Simulation summary

Within r2SCAN+rVV10, LiAl5Te8 (C2) is found to have an average volume per atom of 31 A^3/atom.
ZnBeSe2 (Pm, No. 6) was studied in r2SCAN meta-GGA, where its average volume per atom equals 20 A^3/atom.
BiAuO2 (Cmcm, No. 63) was studied in r2SCANh, where its average volume per atom equals 18 A^3/atom.
Within r2SCAN+rVV10, ZnIn2(P2S6)2 (P2) is found to have an average volume per atom of 22 A^3/atom.
V2Si4O13 (P1, No. 1) was studied in r2SCAN meta-GGA, where its average volume per atom equals 16 A^3/atom.
YPd2Si (Pnma, No. 62) was studied in r2SCAN meta-GGA, where its average volume per atom equals 18 A^3/atom.
MgIn4ON4 (Cmc21) was studied in r2SCAN+rVV10, where its average volume per atom equals 15 A^3/atom.
Experimentally, Al2O3 (R-3c) has a volume of 8.50 Å³/atom (diffraction). Within HSE06 hybrid DFT, Al2O3 (Imma, No. 74) is found to have an average volume per atom of 9 A^3/atom.
Within r2SCAN+rVV10, CsMgTeF (P-42m, No. 111) is found to have an average volume per atom of 33 A^3/atom.
Measurements on TeO2 (P41212) find a volume of 14.66 Å³/atom (diffraction). TeO2 (P3221, No. 154) was studied in r2SCAN+rVV10, where its average volume per atom equals 15 A^3/atom.
Within r2SCAN+U+rVV10, Cs2W2O7 (P21/c, No. 14) is found to have an average volume per atom of 17 A^3/atom.
Experimentally, LuNi4 (P3112) has a volume of 13.92 Å³/atom (diffraction). LuNi4 (P3112, No. 151) was studied in r2SCAN meta-GGA, where its average volume per atom equals 13 A^3/atom.
Ca2Ge4O9 (P-1, No. 2) was studied in r2SCAN meta-GGA, where its average volume per atom equals 14 A^3/atom.
ordered Mg0.25Zn0.75O (P-43m, No. 215) was studied in r2SCAN meta-GGA, where its average volume per atom equals 12 A^3/atom.
Within r2SCAN meta-GGA, Ac4Be3O9 (Aem2, No. 39) is found to have an average volume per atom of 14 A^3/atom.
Pt5Zn2AlSi7 (R3m) was studied in r2SCAN meta-GGA, where its average volume per atom equals 16 A^3/atom.
Within HSE06 hybrid DFT, Li2ZnZr2N4 (P3m1) is found to have an average volume per atom of 11 A^3/atom.
Within r2SCAN meta-GGA, Y7Pt3 (P63mc) is found to have an average volume per atom of 27 A^3/atom.
Sc5Ta2N5 (I4/mmm, No. 139) was studied in r2SCAN meta-GGA, where its average volume per atom equals 13 A^3/atom.
Li12Ag12Cu10Te3I32 (P2, No. 3) was studied in r2SCAN+rVV10, where its average volume per atom equals 33 A^3/atom.
RbIr4Al3Sn (P4/nmm, No. 129) was studied in r2SCAN+rVV10, where its average volume per atom equals 18 A^3/atom.
InAl4Sb5 (Imm2) was studied in r2SCAN+rVV10, where its average volume per atom equals 30 A^3/atom.
Within r2SCAN+rVV10, Os2HfSn (Fm-3m, No. 225) is found to have an average volume per atom of 17 A^3/atom.
CaScHf2N4 (P63/mmc, No. 194) was studied in r2SCAN meta-GGA, where its average volume per atom equals 12 A^3/atom.